kesterite Cu2ZnGeS4 (I-4): calculated and measured properties

Band gap: calculated: PBE0-1/3 3.39 eV; B3LYP 2.03 eV; DFT-HSE06 1.95 eV; DFT-PBEsol 0.60 eV; mBJ 1.28 eV; DD-RSH-CAM 2.37 eV; B3LYP, on the r²SCAN structure 2.16 eV; DFT-PBE 0.48 eV; vdW-DF3-opt2 0.53 eV; PBE0 2.69 eV; mTASK 1.66 eV; revTPSS 0.69 eV; DFT (LDA) 0.67 eV; DD-r²SCANH with spin-orbit coupling 1.86 eV | expt.: 2.25 eV (single crystal, spectroscopic ellipsometry at room temperature); 2.07 eV (300 K, optical transmission); 2.11 eV (10 K, optical transmission); 1.85 eV (kesterite, direct)
Lattice constant a: calculated: SCAN 5.295 Å; revPBE 5.41 Å; DFT-PBE 5.36 Å; DFT-r2SCAN 5.308 Å; AM05 5.278 Å; r²SCAN0 5.329 Å; DFT (LDA) 5.211 Å; HSE06+D3 5.278 Å; DFT-PBEsol 5.268 Å; PBE0 5.352 Å; r²SCAN+rVV10 5.285 Å; r²SCANh 5.312 Å; HSEsol 5.284 Å; DFT-HSE06 5.355 Å | expt.: 5.342 Å (X-ray diffraction); 5.343 Å (295 K, neutron powder Rietveld refinement)
Lattice constant c: calculated: rev-vdW-DF2 10.58 Å; DFT-r2SCAN 10.53 Å; optB86b-vdW 10.57 Å; RPBE 10.77 Å; r²SCAN0 10.48 Å; DFT-HSE06 10.56 Å; DFT-PBE 10.65 Å; DFT-PBEsol 10.48 Å; PBE0 10.55 Å; PBE+D3 10.51 Å; HSEsol 10.46 Å; BLYP 10.87 Å; revPBE 10.73 Å; DFT (LDA) 10.38 Å | expt.: 10.51 Å (X-ray diffraction)